Mg2Ir (I4/mmm, no. 139), (0 0 1) surface plane
functional: r2SCAN
work function Φ: 3.14 eV

Cu2NiSi (Cmce, no. 64), (3 1 0) surface plane, no spin
functional: r2SCAN
surface energy per unit area: 1.57 J/m2

ErNi2B2 (C2/c, no. 15)
functional: r2SCAN
shear elastic modulus: 74 GPa
elastic modulus: 196 GPa

Ac3MnSi5 (Fdd2, no. 43)
functional: r2SCAN
E_f: -0.59 eV/atom

Li2ScO2F (P-3m1, no. 164)
functional: r2SCAN
shear elastic modulus: 62 GPa
elastic modulus: 153 GPa

Zn3Ge2Se4S3 (C222_1, no. 20), As on the Se site
functional: the study of a defect (r2SCAN, along one configuration coordinate)
defect emission linewidth (FWHM) at T = 300 K: 0.41 eV
defect electron-phonon coupling strength (Huang-Rhys S): 27.9

W16Mo15Ru (Immm)
functional: r2SCAN
E_f: 0.02 eV/atom

TbYSb2 (R-3m), interstitial H
functional: r2SCAN+rVV10
remark: in a cell of 12 atoms
E_b of one added H atom: -0.96 eV
relaxation volume of one H interstitial: 1.3 Å³

LiCaMg4Cr4Si5O20(AsO4) (I-4c2, no. 120), neutral O-site vacancy, O-rich
functional: r2SCAN+U
ΔE_f: 2.85 eV

TiTe (P-6m2, no. 187)
functional: PBEsol
volume: 20.4 Å3/atom
lab value: TiTe (P63/mmc): volume = 20.34 Å³/atom (diffraction)

AgCuZnSiTe4 (I-4, no. 82), H interstitial
functional: the study of a defect (r2SCAN, against HSE06's band edges)
defect formation energy (DFE) with E_F at the center of the band gap, under defect-favoring growth conditions: 1.57 eV

In2AlP3 (I-4m2, no. 119)
functional: r2SCAN
shear elastic modulus: 39 GPa
elastic modulus: 100 GPa